DFT results

A15 W, -2% strain applied along the [111] axis by LAK (remark: doubtful: the k-mesh, or the interpolation on it, may be too coarse) => DOS within ~0.2 eV of EF 0.294 states/eV per atom
tetragonal InPt₅Ge [P4/mmm], (001)-plane biaxial strain: -1.5% by r²SCAN => unit-cell edge length a 3.931 angstrom, unit-cell parameter c 7.312 angstrom, calculated density 17.09 g/cm3, average nearest-neighbour interatomic distance 2.587 angstrom, shortest In nearest-neighbour distance 2.780 angstrom, longest In–neighbour distance in the first coordination sphere 2.873 angstrom
rhombohedral Ta₅C₃As₂ [R3̄m] by r²SCAN => DOS within ~0.2 eV of EF 0.376 states/eV per atom
tetragonal Ga₂ZnRh₄Mg [P4/mmm], 33% unlike-species pairs, P4/mmm ordering by GGA-PBEsol => V/N 13.5 A^3/atom
hexagonal WC, (112̄0)-plane biaxial strain: +1.5% by HSE => V/N 10.5 A^3/atom; vs experiment: unstrained WC (P-6m2): volume = 10.38 Å³/atom (300 K, diffraction)
MgCd3Te4 [Pc] by DD-RSH-CAM => theoretical electronic band gap 2.03 eV
V3Mo3Sb2 [R32] by r²SCAN => V/N 15.6 A^3/atom
Mg4Pd2GaAl [P-6] by HSE (remark: doubtful: it includes the strain energy of another functional's geometry) => total-energy difference E − E(ordered P6̄m2) -1.545 meV atom⁻¹
rhombohedral YNaSSe [R3m], under +4.5% shear between [0001] and [11̄00] by GGA-PBEsol => lowest photon energy hν with α ≥ 10 μm⁻¹ 2.793 eV, optical reflectance for 589 nm light 23.26 %, index of refraction at 589 nm 2.863, optical extinction coefficient at a wavelength of 589 nm 0.000, index of refraction at 193 nm 2.281, optical extinction coefficient at a wavelength of 193 nm 1.982
CaHfN2 [P4/nmm] by vdW-DF-cx => V/N 15.6 A^3/atom
orthorhombic Cs₆O₂ClBr [Cmmm] by r²SCAN => elastic-constant Debye temperature TD 125.5 K
triclinic PbSnZn₂As₂Sb₂ [P1] by r²SCAN => theoretical electronic band gap 0.00 eV
triclinic TlHg₂LiTe₄ [P1] by GGA-PBEsol (remark: doubtful: the gap is so narrow that the bands may be crossed or inverted) => theoretical electronic band gap 0.03 eV
trigonal Sn₂ZrO₆ [P3̄1m] by GGA-PBEsol (remark: without LO-TO splitting) => highest optical phonon frequency at Γ 697 cm^-1
monoclinic Cu₇Pd₃ [C2/m] by MACE-MPA-0 (machine-learned potential) => polycrystalline shear modulus in the Voigt-Reuss-Hill approximation 53.46 GPa, Hill-averaged Young's modulus 142.5 GPa, Voigt-Reuss-Hill Poisson ratio ν_VRH 0.333, aggregate compressional wave velocity VP 4.691 km/s, vt (polycrystal) 2.350 km/s, elastic-constant Debye temperature TD 332.8 K
triclinic C₁₈H₁₂N₂S₂ [P1̄], at p = 8 GPa by r2SCAN+D3(BJ) => longest S–neighbour distance in the first coordination sphere 1.660 angstrom, change in cell volume -22.26 %
tetragonal Al₈Ga₄PtCuY₂ [I4/mmm] by SevenNet-l3i5 (machine-learned potential) => lowest Γ-point phonon frequency excluding acoustic modes (imaginary reported as negative) 25.43 cm^-1
cubic CuPt [Pm3̄m] by vdW-DF2 => V/N 15.3 A^3/atom
Ba3O [Cmme] by r2SCAN+D3(BJ) => V/N 54.6 A^3/atom
tetragonal NbHf₃O₈ [P4̄m2] by r²SCAN => V/N 10.8 A^3/atom
rhombohedral ZnSrO₂ [R3̄m], (101̄0)-plane biaxial strain: -1% by GGA-PBEsol => electron effective mass 0.52 m_e
orthorhombic Al₂NaLiSe₄ [Pmm2] by r²SCAN => total-energy difference E − E(ordered I4̄2m) -1.685 meV atom⁻¹
ScCr2Ge2 [I4/mmm], -0.5% biaxial strain in the (001) plane by SOGGA => V/N 15.4 A^3/atom
Ta7Cr [Pmmm] by r²SCAN => DOS within ~0.2 eV of EF 1.042 states/eV per atom